DFT results

Q: What does r2SCAN give for neutral N at an interstitial site (N_i) in RuPt in P-6m2, #187 (Pt-rich environment, 36 atoms per supercell) (remark: doubtful)?
A: The formation enthalpy is 1.0 eV.

Q: What does MACE-MPA-0 (machine-learned potential) give for GeSiS2O2 in C2, #5?
A: The K0 is 36 GPa.

Task: estimate the PBE+D3 result for a SiSe2(110) slab in I-42d, #122 (t_film = 12.1 Å) (remark: doubtful: it includes the strain energy of another functional's geometry).
Answer: surface energy σ 0.6 J m-2

Q: What does vdW-DF-C09 give for MoAlB in C2/c, #15?
A: The density of states N(E) averaged over approximately EF ± 0.4 eV is 0.229 states/eV per atom.

Task: estimate the PBE+D3(BJ) result for substitutional S on the Te site (STe) (site 4 of 4) in Ni11Ge2Te4 in P4mm, #99 (doped with 25% sulfur).
Answer: lattice constant a 3.643 Å, unit-cell edge length c 18.24 Å, average bond length at the dopant site (4 nearest neighbors) 2.201 Å and per-atom volume change ΔV/V0 -3.996 %

Task: estimate the revPBE result for an eta2-AlCu(100) slab (t_film = 10.9 Å).
Answer: density of states N(E) averaged over approximately EF ± 0.2 eV 0.308 states/eV per atom

Task: estimate the HSE06 result for a ZrTiO4(100) slab in Pmma, #51 (t_film = 7.8 Å).
Answer: theoretical min. direct gap 4.435 eV
In the lab, bulk ZrTiO4 (alloy, Pbcn) shows a band gap of 3.65 eV (diffuse reflectance at room temperature).

Task: estimate the PBEsol result for substitutional W on the Ta site (WTa) in ferroelectric LiTaO3 (1-in-8 replacement).
Answer: theoretical largest Eg near the Fermi energy 2.929 eV and theoretical highest occupied to lowest unoccupied eigenvalue gap 0.000 eV
Experimentally, undoped LiTaO3 (R3c) has a band gap of 4.7 eV.

Task: estimate the MACE-MPA-0 (machine-learned potential) result for TaP4 in C2/c, #15.
Answer: lowest q = 0 optical phonon frequency ν_opt (minus sign if imaginary) 54.03 cm-1

Task: estimate the r²SCAN+D3(BJ) result for substitutional Zr on the Sc site (ZrSc) in ScCl3 in R-3, #148 (doped with 25% zirconium).
Answer: M_tot per cell 1 μB and maximum atom-resolved spin moment 0.497 μB

Task: estimate the WC result for a Mg3STe2(11-20) slab in P-3m1, #164 (t_film = 6.0 Å) (remark: doubtful: it includes the strain energy of another functional's geometry).
Answer: surface energy σ 0.8 J m-2

Q: What does r2SCAN give for a neutral Si vacancy (VSi) (site 2 of 4) in CSi4 in C2/m, #12 (supercell of 30 atoms)?
A: The density of states N(E) averaged over approximately EF ± 0.4 eV is 0.092 states/eV per atom.

Q: What does PBE give for a two-dimensional crystal of SnSeS (remark: doubtful)?
A: The VBM depth below vacuum is 6.3 eV.

Q: What does PBEsol give for an InGaSTe(100) slab in Pmn21, #31 (t_film = 6.1 Å)?
A: The VBM depth below vacuum is 5.1 eV.

Q: What does r2SCAN give for the (110) surface of MgTaN2 in P4/mmm (10.9 Å film)?
A: The ⟨dNN⟩ is 2.112 Å, the film thickness measured between the outermost atomic centers is 8.855 Å and the min. internuclear distance is 2.043 Å.

Q: What does r2SCAN give for substitutional Sn on the Sb site (SnSb) in Cu2Sb in P4/nmm, #129 (doped with 12.5% tin)?
A: The density of states N(E) averaged over approximately EF ± 0.4 eV is 0.280 states/eV per atom.

Q: What does PET-MAD-S 1.6 (machine-learned potential) give for Ga substituting for Sc in YSc2N3 in C2/m (1 in 10)?
A: The substitutional energy is 4.4 eV.

Task: estimate the PBEsol+D3(BJ) result for Zn4TeSe3 in P-43m, #215.
Answer: electron effective mass m* 0.08 m_0

Task: estimate the HSE06@PBE result for cubic spinel CdIn2O4.
Answer: theoretical band gap 2.3 eV

Q: What does MACE-MPA-0 (machine-learned potential) give for a neutral Hf vacancy (VHf) in rutile HfO2 (O-rich environment, 24 atoms per supercell)?
A: The formation enthalpy is 5.5 eV.

Q: What does LDA give for PtTeSe in P3m1, #156?
A: The density of states N(E) averaged over approximately EF ± 0.4 eV is 0.336 states/eV per atom.

Q: What does vdW-DF-cx give for InN in F-43m?
A: The theoretical highest occupied to lowest unoccupied eigenvalue gap is 0.000 eV.

Q: What does MACE-MPA-0 (machine-learned potential) give for CaGeSi in R3m (remark: without LO-TO splitting)?
A: The highest-frequency Γ mode without LO–TO splitting is 286 cm-1.

Task: estimate the BLYP result for N substituting for O (next to 1 Hf and 2 Ti) in HfGeZrTiO8 in Pm (12.5% N).
Answer: theoretical largest Eg near the Fermi energy 0.777 eV and theoretical highest occupied to lowest unoccupied eigenvalue gap 0.406 eV

Q: What does PBEsol give for ZnSe in Fm-3m (remark: doubtful)?
A: The density of states N(E) averaged over approximately EF ± 0.4 eV is 0.250 states/eV per atom.

Q: What does PBE give for a rocksalt ZrN(001) slab in Fm-3m, #225 (t_film = 18.2 Å)?
A: The work function φ is 2.3 eV.
In the lab, ZrN (Fm-3m) shows a work function of 3.9 eV.

Q: What does PBEsol give for alpha-HAlO2?
A: The lattice constant a is 9.427 Å, the cell length b is 2.850 Å, the unit-cell edge length c is 4.359 Å, the calculated density is 3.402 g/cm^3, the ⟨dNN⟩ is 1.370 Å and the min. internuclear distance is 1.049 Å.
In the lab, HAlO2 (Pnma) shows a = 9.425, b = 2.845, c = 4.401 Å (diffraction, on the paper's own axes) and a density of 3.4 g/cm³ (diaspore).

Q: What does LDA give for substitutional H on the C site (HC) (site 5 of 5) in C5Si7 in P3m1, #156 (doped with 5% hydrogen) (remark: doubtful: the cells may differ in a second way, such as a distortion that only some of them made, so their differences needn't come from the stated change)?
A: The density of states N(E) averaged over approximately EF ± 0.4 eV is 0.160 states/eV per atom.

Task: estimate the optB88-vdW result for a two-dimensional crystal of Ge2NBr in Pmn21, #31 (thickness of 2 layers).
Answer: theoretical min. direct gap 1.216 eV

Task: estimate the PBE result for tetragonal PbTiO3 (ε_biaxial = +0.5%, strain plane (001)).
Answer: lattice constant a 3.861 Å and unit-cell edge length c 4.710 Å
As measured, unstrained PbTiO3 (tetragonal perovskite type, P4mm) has a = 3.896, c = 4.136 Å.

Q: What does HSE06 give for a two-dimensional crystal of tetragonal AgI (1L)?
A: The theoretical band gap is 3.1 eV.
In the lab, bulk AgI (phase not stated) shows a band gap of 2.8 eV (direct).

Task: estimate the PBEsol+D3 result for substitutional S on the As site (SAs) (site 2 of 3) in Ga2Al2As3Bi in Pm, #6 (1-in-12 replacement) (remark: doubtful: it includes the strain energy of another functional's geometry).
Answer: substitutional energy -0.2 eV